Calculations on TaMnCoGa [F-43m] with r2SCAN (remark: may be too low, without LO-TO splitting) yield a highest phonon frequency of 325 cm-1.
Calculations on Cl₃Fe [P312] with r²SCAN+U+rVV10 yield a highest phonon frequency of 346 cm-1, a mean phonon frequency of 187 cm-1, a Debye temperature of the mean phonon frequency of 359 K, a widest phonon gap of 0 cm-1, a zero point energy of 34.8 meV/atom and an isochoric specific heat at 298 K of 0.568 J/(g K). As measured, Cl3Fe (R-3) has a Debye temperature of 360 K (calorimetric, specific heat).
Calculations on AuS₆Y₃ [P-1] with r2SCAN yield a highest phonon frequency of 363 cm-1, a highest longitudinal phonon frequency at gamma of 363 cm-1, a mean phonon frequency of 197 cm-1, a Debye temperature of the mean phonon frequency of 378 K, a widest phonon gap of 0 cm-1 and a zero point energy of 36.6 meV/atom.
Calculations on BaInP [Pnma] with r²SCAN+rVV10 (remark: may be too low, without LO-TO splitting) yield a highest phonon frequency of 309 cm-1.
With r²SCAN+rVV10, we obtain for H₂Ra₂Te [I4/mmm] a highest phonon frequency of 948 cm-1, a highest longitudinal phonon frequency at gamma of 948 cm-1, a mean phonon frequency of 341 cm-1, a Debye temperature of the mean phonon frequency of 654 K, a widest phonon gap of 566 cm-1 and a zero point energy of 63.4 meV/atom.
With r2SCAN, we obtain for hexagonal FeGe a highest phonon frequency of 326 cm-1, a mean phonon frequency of 189 cm-1, a Debye temperature of the mean phonon frequency of 362 K, a widest phonon gap of 0 cm-1, a zero point energy of 35.1 meV/atom and an isochoric specific heat at 298 K of 0.360 J/(g K). As measured, FeGe (cubic B20, P213) has a Debye temperature of 390 K (single crystal, calorimetric, low-temperature specific heat).
With r²SCAN+U, we obtain for ZnVSF5 [P-1] a highest phonon frequency of 699 cm-1, a highest longitudinal phonon frequency at gamma of 698 cm-1, a mean phonon frequency of 275 cm-1, a Debye temperature of the mean phonon frequency of 527 K, a widest phonon gap of 6 cm-1 and a zero point energy of 51.1 meV/atom.
With r²SCAN+rVV10, we obtain for Ba₂MgSb₂ [Ibam] a highest phonon frequency of 269 cm-1, a mean phonon frequency of 112 cm-1, a Debye temperature of the mean phonon frequency of 214 K, a widest phonon gap of 80 cm-1, a zero point energy of 20.7 meV/atom and an isochoric specific heat at 298 K of 0.223 J/(g K).